Simulation summary

1. intermetallic Pt3Tl in Pm-3m, cubic: HSE enthalpy of formation -0.16 eV atom⁻¹
2. Ga5As3Se3 in Pmm2: LDA (remark: doubtful: it includes the strain energy of another functional's geometry) enthalpy of formation -0.41 eV atom⁻¹
3. BaSrCdAs2 in Cmc21: r2SCAN+D3(BJ)-ATM enthalpy of formation -1.19 eV atom⁻¹
4. LiPF6 in Fm-3m, cubic: optB88-vdW enthalpy of formation -2.73 eV atom⁻¹ [expt.: LiPF6 (R-3): formation enthalpy -2296 kJ/mol (298.15 K)]
5. intermetallic YSc3Zn4 in P4/mmm, tetragonal: AM05 (remark: doubtful: it includes the strain energy of another functional's geometry) enthalpy of formation -0.35 eV atom⁻¹
6. TiNiCo5 in P4/mmm: AM05 (remark: doubtful: it includes the strain energy of another functional's geometry) enthalpy of formation 0.21 eV atom⁻¹
7. tantalum tungsten carbide TaW2C2 in Immm, orthorhombic: r2SCAN+D3(BJ) enthalpy of formation -0.22 eV atom⁻¹
8. cesium lanthanum indium bromide CsLaIn2Br6 in R3, rhombohedral: r²SCAN enthalpy of formation -1.71 eV atom⁻¹
9. intermetallic TaRuAl in Imma, orthorhombic: PET-OMat-S (machine-learned potential) enthalpy of formation -0.35 eV atom⁻¹
10. intermetallic Zr4PdHg in P4/mmm, tetragonal: BEEF-vdW enthalpy of formation -0.26 eV atom⁻¹
11. Ag2KPS4 in I-42m, tetragonal: PET-OMat-S+D3(BJ) (machine-learned potential) enthalpy of formation -0.58 eV atom⁻¹
12. magnesium zinc oxide MgZn5O6 in P-3m1, trigonal: mBEEF (remark: doubtful: the cell isn't fully relaxed) enthalpy of formation -1.71 eV atom⁻¹
13. intermetallic BaMgHg2Al2 in P-3m1, trigonal: AM05 enthalpy of formation -0.28 eV atom⁻¹
14. Cd3SSe2 in Immm, orthorhombic: PET-OMat-S (machine-learned potential) enthalpy of formation -0.49 eV atom⁻¹
15. wurtzite ZnSe: GGA-PBEsol enthalpy of formation -0.66 eV atom⁻¹ [expt.: ZnSe (F-43m): formation enthalpy -159.1 kJ/mol (298 K)]
16. intermetallic Pd6CuAg2Zn3 in P-1, triclinic: SG4 enthalpy of formation -0.24 eV atom⁻¹